Simulation summary

[MACE-MPA-0 (machine-learned potential)] MgHf4N5 in I4/m, +1.5% uniaxial strain along [001], other dimensions held: energy difference ΔE with respect to the unstrained lattice = 3.308 meV/atom, σ (uniaxial, tension positive) = 6.056 GPa
[EV93] CH4N2Se in Pmc2_1, No. 26, under +1.8% shear between [100] and [001]: directionally averaged hole effective mass (harmonic mean) = 1.337 m0
[SOGGA] Hf6NiGa2 in P-62m, -0.5% uniaxial strain along [0001]: density of states N(E) averaged over approximately E_F ± 0.2 eV = 1.007 states/eV per atom, σ (uniaxial, tension positive) = -0.844 GPa
[PET-MAD-S 1.6 (machine-learned potential)] TlAlPo2 in I4/mcm, No. 140, under biaxial strain of +3% in the (001) plane: cell volume per atom = 36.2 Å³ per atom
[DFT-PBEsol] B4P3Bi in I-42m, No. 121: formation energy from the elements = -0.03 eV/atom
[CHGNet 0.3.0+D3(BJ) (machine-learned potential)] CuAlS2 in P1, No. 1: cell volume per atom = 18.0 Å³ per atom; vs measured: CuAlS2 (I-42d): volume = 18.38 Å³/atom (diffraction)
[DFT-PBEsol] Mn2CrGeS6 in R3, No. 146, uniaxial strain ε = +1.5% along [0001]: average lateral strain = -0.433 %
[DFT (LDA)] V2CoNi3 in P4/mmm, No. 123: net spin moment = 0.38 μB per atom
[r2SCAN+rVV10] Pb4Cd2O4BrCl3 in P1, No. 1, under biaxial strain of +0.75% in the (010) plane: directionally averaged hole effective mass (harmonic mean) = 1.363 m0, energy difference ΔE with respect to the unstrained lattice = 0.643 meV/atom, mean biaxial stress (tension positive) = 0.655 GPa
[DFT-r2SCAN] Sc2HfZr2Co2 in P1, No. 1, uniaxial strain ε = +2% along [100]: energy difference ΔE with respect to the unstrained lattice = 2.549 meV/atom, σ (uniaxial, tension positive) = 1.918 GPa
[MACE-MPA-0 (machine-learned potential)] HfTiFe3Sb2 in R3m, No. 160: softest optical mode frequency at q = 0 (negative if unstable) = 107.3 cm-1
[SG4] Y2Cu2In in P4/mbm, No. 127, uniaxial strain ε = +2.4% along [110]: density of states N(E) averaged over approximately E_F ± 0.2 eV = 0.765 states/eV per atom, σ (uniaxial, tension positive) = 1.925 GPa